DFT results

crystal & space group & case & functional & calculated widest gap near the Fermi level [eV] & calculated gap between filled and empty levels [eV] & expt. \\
\hline
Ruddlesden-Popper Sr2TiO4 & I4/mmm & Lu substituting for Sr, 1 in 10 & AM05 & 2.349 & 0.000 & undoped Sr2TiO4 (I4/mmm): band gap = 3.5 eV (powder, UV-Vis against BaSO4) \\
TlHg$_{2}$LiS$_{4}$ & I-42m, no. 121 & P substitutional on S, site fraction 1/16 & DFT-HSE06 & 1.051 & 0.000 & - \\